Calculated properties

We ran PBEsol on TiCa6O8 (Fm-3m) and found that its static relative permittivity is 16.2. When InAlGaN3 (P3m1) is calculated with PBEsol, the static relative permittivity is 37.3. When GaInS2 (P-3m1) (+1.5% biaxial strain in the (0001) plane, other dimensions held) is calculated with PBE+D3(BJ) (remark: doubtful), the static relative permittivity is 9.6. We ran PBE on monoclinic LaBO3 and found that its static relative permittivity is 19.0. In the lab, LaBO3 (Pnma) shows a static permittivity of 11.8 (ceramic, at about 15 GHz, sintered at 1300 C). When smithsonite (ZnCO3) (R-3c) (+1.6% biaxial strain in the (0001) plane) is calculated with PBEsol, the static relative permittivity is 11.1. Measurements on unstrained ZnCO3 (R-3c) find a static permittivity of 9.58 (powder, coaxial line at 900 MHz). We ran PBEsol on beta-Na3SbS4 (+2.25% shear strain between [001] and [110]) and found that its static relative permittivity is 13.4. When cubic perovskite MgCsF3 is calculated with PBE, the static relative permittivity is 8.2. When ScGaN2 (P3m1) (-2% biaxial strain in the (11-20) plane) is calculated with PBE, the static relative permittivity is 13.2. We ran PBE on PtRb2C2 (P-3m1) (remark: doubtful) and found that its static relative permittivity is 13.9. We ran r2SCAN on AgCl (P63/mmc) and found that its static relative permittivity is 8.7. Experimentally, AgCl (cerargyrite, Fm-3m) has a static permittivity of 12.3. When CdMg3O4 (Pm-3m) (at 6 GPa) is calculated with PBEsol, the static relative permittivity is 15.5. When ScGaAl2N4 (Pm) is calculated with r2SCAN, the static relative permittivity is 10.0. We ran PBE on Cu2BrI (Pmc21) (remark: doubtful) and found that its static relative permittivity is 10.8. When rhombohedral TiBaO3 (R3m) is calculated with PBE, the static relative permittivity is 31.5. Experimentally, TiBaO3 (R3m) has a static permittivity of 500 (trigonal, 173 to 203 K, approximate, below 1e8 Hz). When Al2PAs (Pmn21) is calculated with LDA (remark: doubtful), the static relative permittivity is 11.0. We ran PBE+D3(BJ) on CdCl2 (Fm-3m) and found that its static relative permittivity is 20.2. We ran PBE on CdSr3F8 (Pm-3m) and found that its static relative permittivity is 8.9. We ran PBEsol on PbSiC2 (P3m1) (on the lattice of SnSiC2) (remark: doubtful) and found that its static relative permittivity is 13.7. When PtLi8O6 (R-3) (at 2.5 GPa) is calculated with PBEsol, the static relative permittivity is 9.7. We ran PBEsol on wurtzite BeSe (P63mc) (+3% biaxial strain in the (0001) plane, other dimensions held) and found that its static relative permittivity is 8.0. We ran PBE+D3(BJ) on AlGaSeS (P3m1) (+1.2% biaxial strain in the (0001) plane) and found that its static relative permittivity is 8.9. When ferroelectric orthorhombic HfO2 is calculated with PBEsol, the static relative permittivity is 21.4. Measurements on HfO2 (orthorhombic ferroelectric, Pca21) find a static permittivity of 30 (approximate value, polycrystalline film). When 4H-SiC (at 8 GPa) is calculated with PBEsol, the static relative permittivity is 10.4. Measurements on SiC (4H, P63mc) at ambient pressure find a static permittivity of 9.7 (300 K). When rock-salt NaBr (Fm-3m) is calculated with PBE, the static relative permittivity is 7.4. Experiment gives it a static permittivity of 6.44 (298 K, at 1.6 kHz).